Computed values

* cubic double perovskite IrO6Sr2Y: DFT-HSE06 computed energy band gap 0.66 eV
* orthorhombic Ca2Se4Zr in Pbam, #55: r2SCAN+rVV10 computed energy band gap 1.11 eV
* monoclinic Nb2SiTe4 in P2_1/c, #14: DFT-HSE06 computed energy band gap 0.38 eV [experiment: Nb2SiTe4 (monoclinic layered, P21/c): band gap 0.39 eV (77 K, scanning tunnelling spectroscopy)]
* C2H5O6P in P21/c: DFT-HSE06 computed energy band gap 7.08 eV